First-principles data

crystal, symmetry, system, theory, remark, result, experimental value
Cd1 Ni1 O2, "Pmmm, no. 47", -, DFT (PBE), -, volume 12 Å³/atom, -
In1 O4 Sc1 Zn1, "R3m, no. 160", -1.5% uniaxial strain along [1-100], MACE-MPA-0+D3(BJ) (machine-learned potential), -, "energy relative to the unstrained cell 1.167 meV/atom; uniaxial stress, positive in tension -1.901 GPa", -
B3 Ca3 Li1 Mg1 N6, "R-3m, no. 166", "+3.6% biaxial strain in the (0001) plane, other dimensions held", DFT (r2SCAN), -, mean distance to the nearest neighbour 1.744 Å; shortest distance from N to its first shell of neighbours 1.338 Å; longest distance from N to its first shell of neighbours 1.338 Å, -
α-quartz SiO2, -, -, HSE06@PBE, -, calculated band gap 7.7 eV, "band gap 9.0 eV (quartz, approximate)"
In1 Nb1 O6 Pb2, "Pmm2, no. 25", on the lattice of Pb2InVO6, rev-vdW-DF2, -, mean distance to the nearest neighbour 2.029 Å; mean distance from the Nb site to its 5 nearest neighbours 1.922 Å, -
C1 Ge1 Sn2, "R3m, no. 160", +2% uniaxial strain along [1-100], DFT (PBEsol), -, mean transverse strain -0.552 %, -
F1 H1 Sr1, "F-43m, no. 216", -, DFT (r2SCAN), -, volume 16 Å³/atom, -
Al4 Au1 Cu1, "I422, no. 97", -, DFT (PBEsol), -, lattice constant a 6.153 Å; lattice constant c 5.067 Å; density 6.379 g/cm³; mean distance to the nearest neighbour 2.614 Å; shortest distance from Al to its first shell of neighbours 2.655 Å; longest distance from Al to its first shell of neighbours 2.662 Å, -
Hf1 O9 Pb3 Ti2, "Cmm2, no. 35", -, hybrid DFT (HSE06), -, calculated smallest direct gap 4.106 eV, -
C1 O1 V2, "P-6m2, no. 187", -, SevenNet-0 (machine-learned potential), doubtful: it relaxed to a cell whose proportions differ from the given one's by over 8%; without LO-TO splitting, top optical phonon 614 cm-1, -
CrMn2GaN, P4/mmm, -3% biaxial strain in the (001) plane, DFT (r2SCAN), -, net moment 0.7 μB/atom, -
YNbO4, P21, at 3 GPa, DFT (r2SCAN), -, calculated band gap 2.9 eV, "YNbO4 (monoclinic fergusonite, C2/c) at ambient pressure: band gap 4.55 eV (powder, UV-vis diffuse reflectance)"
Mo1 Si8 Ta1 W2, "P2/m, no. 10", -, PET-MAD-S 1.6 (machine-learned potential), without LO-TO splitting, top optical phonon 417 cm-1, -
Mo1 Se8 Sn1 Zr2, "P2/m, no. 10", -, DFT (PBEsol), doubtful: it includes the strain energy of another functional's geometry, energy of formation -0.8 eV/atom, -
Cl3 Cs1 Tl1, "Fm-3m, no. 225", "+2% uniaxial strain along [110], other dimensions held", DFT (r2SCAN), doubtful, mean electron mass 0.32 m_e, -
Cl6 Na1 Nb1, -, "isolated sheet, +1.5% biaxial strain in its plane", HSE06@PBE, -, calculated band gap 4.0 eV, -
Ge1 S4 Sb2, "R-3m, no. 166", -0.5% biaxial strain in the (0001) plane, r2SCAN+rVV10, -, "density of states within about 0.2 eV of the Fermi level 0.341 states/eV per atom; energy relative to the unstrained cell 0.495 meV/atom; mean in-plane stress, positive in tension -0.766 GPa", -
P1 Sb1 Sc1 Ta1, "P6_3mc, no. 186", -, MACE-MPA-0 (machine-learned potential), -, energy relative to the P-6m2 order with 30% unlike pairs -15.20 meV/atom, -
P2 Pd1, "C2/c, no. 15", "+1.5% biaxial strain in the (001) plane, other dimensions held", DFT (PBE), -, hole mass (harmonic mean over directions) 0.809 m_e, -
Co1 Fe1 Mn1 Pt1, "Pmm2, no. 25", -, DFT (PBEsol), -, energy of formation -0.1 eV/atom, -
Ta2O5, Cmmm, -, CHGNet 0.3.0 (machine-learned potential), without LO-TO splitting, top optical phonon 793 cm-1, -
KTaO3, Pm-3m, -, DFT (r2SCAN), -, mean electron mass 0.42 m_e, electron mass 0.69 m_e (perovskite)
ordered Sn1.5Ge0.5SiN4, "Pm, no. 6", -0.75% biaxial strain in the (100) plane, PET-OMAD-S+D3(BJ) (machine-learned potential), -, volume 13 Å³/atom, -
HfTiI8, P2, +1% uniaxial strain along [010], PBE+D3(BJ), -, lattice constant a 6.884 Å; lattice constant b 8.322 Å; lattice constant c 7.036 Å; density 5.375 g/cm³; mean distance to the nearest neighbour 2.712 Å; shortest distance from I to its first shell of neighbours 2.583 Å, -
ordered HgSe0.5Te0.5, "P3m1, no. 156", -2.4% uniaxial strain along [11-20], DFT (PBEsol), -, mean transverse strain 0.856 %, -
Hf1 Nb1 O8 Ti2, "Cmm2, no. 35", +1.5% shear strain between [100] and [001], r2SCAN+D3(BJ)-ATM, doubtful, density of states within about 0.4 eV of the Fermi level 0.296 states/eV per atom; spin polarisation near the Fermi level 70.21 %, -
ordered Ta0.5Nb0.5P, "P-6, no. 174", -, PET-OMat-S (machine-learned potential), -, bulk modulus 141 GPa, -
Ge5 Pb1 Sn2, "P3m1, no. 156", -, GFN1-xTB (tight binding), -, volume 28 Å³/atom, -
C1 Pt1 Si1 Sn1, "P3m1, no. 156", +0.75% biaxial strain in the (0001) plane, r2SCAN+rVV10, -, density of states within about 0.2 eV of the Fermi level 0.279 states/eV per atom, -
ordered W0.5Mo0.5Te2, "P-6m2, no. 187", -, rVV10, -, volume 27 Å³/atom, -
Sr5Al9, R-3m, "+2% biaxial strain in the (0001) plane, other dimensions held", DFT (PBE), -, "density of states within about 0.4 eV of the Fermi level 0.456 states/eV per atom; energy relative to the unstrained cell 6.448 meV/atom; mean in-plane stress, positive in tension 2.000 GPa", -
Bi1 Sb1 Te3, "P2/m, no. 10", +1% uniaxial strain along [010], PBE+D3(BJ), -, lattice constant a 7.470 Å; lattice constant b 4.351 Å; lattice constant c 10.41 Å; density 7.183 g/cm³; mean distance to the nearest neighbour 3.043 Å; shortest distance from Te to its first shell of neighbours 2.990 Å, -